orthorhombic MnGe$_{2}$SeTe$_{2}$ in Immm, orthorhombic was studied in HSE (remark: not the ground state), where its magnetic moment per atom equals 0.83 μB/atom.

NaLiBeGeSe4 in I-4 was studied in HSE, where its theoretical bandgap energy equals 3.10 eV.

Within GGA-PBEsol, Ga8P7Sb in I-42m is found to have an electron band mass of 0.15 m0.

tetragonal ZnPt$_{6}$Fe in P4/mmm, tetragonal was studied in rMS-RPBEl, where its magnetic moment per atom equals 0.52 μB/atom.

orthorhombic CdMg$_{3}$F$_{8}$ in Cmmm, orthorhombic (ε$_{biax}$ = +3% in the (100) plane) was studied in r²SCAN, where its theoretical direct band gap equals 5.877 eV.

Within GGA-PBEsol, rhombohedral Sc$_{8}$Ge$_{4}$TeSe$_{3}$ in R-3m, rhombohedral is found to have a formation energy from the elements of -1.23 eV/atom.

Within BEEF-vdW, tetragonal Ca$_{3}$AsBrCl$_{2}$ in P4/mmm, tetragonal (remark: without LO-TO splitting) is found to have a maximum zone-center phonon frequency (no LO-TO splitting) of 225 cm^-1.

Within SevenNet-l3i5 (machine-learned potential), trigonal Cu$_{4}$Ti$_{3}$Nb$_{2}$ in P-3m1, trigonal is found to have an elastic stiffness c44 of 25.00 GPa, a VRH Poisson's ratio of 0.414, a longitudinal acoustic velocity (polycrystalline average) of 5.108 km s⁻¹, a transverse wave speed c$_{T}$ in a polycrystalline solid of 1.955 km s⁻¹ and an elastic-constant Debye temperature T$_{D}$ of 267.4 K.

In experiments on Pt3Co (Pm-3m), the volume is 14.06 Å³/atom (diffraction). Within GGA-PBEsol, tetragonal Pt$_{3}$Co in P4/mmm, tetragonal is found to have an atomic volume of 14.0 A^3/atom.

CuP2MoSe6 in C2/c was studied in PET-OMat-S (machine-learned potential) (remark: doubtful: it includes the strain energy of another functional's geometry), where its formation energy from the elements equals -0.11 eV/atom.

orthorhombic LiO$_{2}$Cl in Cmcm, orthorhombic was studied in GGA-PBEsol (remark: doubtful), where its directionally averaged hole effective mass (harmonic mean) equals 5.073 m0.

trigonal HfBaSb$_{2}$O$_{8}$ in P-3m1, trigonal was studied in optPBE-vdW, where its theoretical direct band gap equals 2.283 eV.

orthorhombic C$_{4}$H$_{4}$I$_{2}$ZnN$_{2}$ in Imma, orthorhombic (at 3 gigapascals) was studied in r2SCAN+D3(BJ), where its electron band mass equals 1.09 m0.

Within GGA-PBEsol, Fe3TlCd2 in P4/mmm is found to have a crystallographic density D$_{x}$ of 10.35 g/cm³, a ⟨d$_{NN}$⟩ of 2.803 angstrom, an a-axis length of 2.848 angstrom and a mean Tl-site bond distance (CN = 12) of 2.856 angstrom.

Within HLE17, rhombohedral RePbF$_{6}$ in R-3, rhombohedral is found to have a highest spin moment of any atom of 2.488 Bohr magnetons.

rhombohedral RuCr$_{3}$Ta$_{2}$ in R-3m, rhombohedral was studied in r²SCAN, where its atomic volume equals 14.0 A^3/atom.

Hg₅SSeTe₃ in R3m, #160 (+1.6% biaxial strain in the (0001) plane) was studied in r²SCAN, where its out-of-plane strain normal to (0001) equals -1.311 %.

Within r²SCAN, Fe2Pt3Co7 in C2/m is found to have a K$_{0}$ of 208 GPa.

tetragonal MgNi$_{3}$ in I4/mmm, tetragonal was studied in PBEsol+SOC, where its highest spin moment of any atom equals 0.424 Bohr magnetons and its largest magnitude of the atomic orbital moment μ$_{L}$ equals 0.057 Bohr magnetons.

orthorhombic Fe$_{2}$TiSi$_{3}$ in Cmmm, orthorhombic was studied in HSE (remark: doubtful: it includes the strain energy of another functional's geometry), where its formation energy from the elements equals 0.12 eV/atom.

tetragonal Zn$_{3}$Cd$_{2}$Te$_{5}$ in I-4m2, tetragonal was studied in GGA-PBEsol, where its formation energy from the elements equals -0.38 eV/atom.

Within GGA-PBEsol, orthorhombic Ga$_{3}$InPSb$_{3}$ in Amm2, orthorhombic (ε$_{biax}$ = -3% in the (100) plane) (remark: doubtful) is found to have an imaginary part of the refractive index at 589 nm of 1.568.

In the lab, HgTe (F-43m) shows a shear modulus of 14.6 GPa (290 K, Hill average from single-crystal stiffnesses) and a Young's modulus of 39.4 GPa (290 K, Hill average from single-crystal stiffnesses). wurtzite HgTe was studied in PET-OMat-S (machine-learned potential), where its arithmetic mean of the Voigt and Reuss shear moduli equals 13.26 GPa, its polycrystalline Young's modulus (Hill) equals 34.90 GPa, its elastic stiffness c11 equals 50.71 GPa, its elastic stiffness c12 equals 26.10 GPa, its elastic stiffness c13 equals 18.06 GPa and its elastic stiffness c33 equals 59.48 GPa.

Within HSE, trigonal Hg$_{3}$PbSSe$_{3}$ in P3m1, trigonal is found to have a theoretical direct band gap of 0.762 eV and a directionally averaged hole effective mass (harmonic mean) of 0.406 m0.